Simulation summary

We ran DFT-PBE on monoclinic B5 Cd1 K3 O10 (P2$_1$/c) (remark: it relaxed far from the starting structure) and found that its ΔE$_f$ is -2.24 eV per atom.

When zinc-blende GaN (F$\bar{4}$3m) is calculated with BLYP, the ΔE$_f$ is -0.34 eV per atom. In the lab, GaN (P63mc) shows a formation enthalpy of -37.7 kcal/mol (standard heat of formation extracted from N2 equilibrium pressure curve, equilibrium N2 pressure).

When Ca3Al2Si3O12 (Ia-3d) is calculated with rVV10, the ΔE$_f$ is -3.21 eV per atom. Experiment gives Ca3Al2Si3O12 (Ia-3d) a formation enthalpy of -6640 kJ/mol (grossular, 298.15 K).

When Pb4Ga4GeS12 (P-421c) is calculated with revPBE+D3, the ΔE$_f$ is -0.67 eV per atom.

When 1:2 ordered perovskite Ba$_3$MgTa$_2$O$_9$ is calculated with DFT-r2SCAN, the ΔE$_f$ is -3.28 eV per atom.

When K4Ge(P2S6)2 (C2/c) is calculated with DFT-r2SCAN, the ΔE$_f$ is -0.79 eV per atom.

When rock-salt ThC (Fm-3m) is calculated with HSEsol, the ΔE$_f$ is -0.36 eV per atom. Experimentally, it has a formation enthalpy of -29.6 kcal/mol (298.15 K, combustion calorimetry).

We ran BEEF-vdW on tetragonal La1 Ni1 O2 (P4/mmm) and found that its ΔE$_f$ is -2.20 eV per atom.

When chalcopyrite CuInTe$_2$ is calculated with DFT-r2SCAN, the ΔE$_f$ is -0.36 eV per atom. In the lab, it shows a formation enthalpy of -107.1 kJ/mol.

We ran vdW-DF3-opt2 on hexagonal Pd$_2$Ge (P$\bar{6}$2m) and found that its ΔE$_f$ is -0.53 eV per atom.

We ran B3LYP on Nb$_4$AlC$_3$ MAX phase and found that its ΔE$_f$ is -0.64 eV per atom.

When tetragonal I4 Se1 Tl6 (P4/mnc) is calculated with DFT (LDA), the ΔE$_f$ is -0.49 eV per atom. In experiments on it, the formation enthalpy is -609.7 kJ/mol (298 K, EMF).

When trigonal Pt1 Se2 (P$\bar{3}$m1) is calculated with HSEsol, the ΔE$_f$ is -0.51 eV per atom.

We ran DFT-PBE on lawrencite (FeCl2) (R-3m) and found that its ΔE$_f$ is -0.76 eV per atom. Experimentally, it has a formation enthalpy of -341.8 kJ/mol (298 K, review of thermochemical data).

When D024 TiPd$_3$ (P6$_3$/mmc) is calculated with optB88-vdW, the ΔE$_f$ is -0.66 eV per atom. When it is measured, the formation enthalpy is -260 kJ/mol, or -0.674 eV per atom.

We ran DFT-PBE on FeB-type HfSi (Pnma) and found that its ΔE$_f$ is -0.81 eV per atom. As measured, it has a formation enthalpy of -142 kJ/mol (298 K).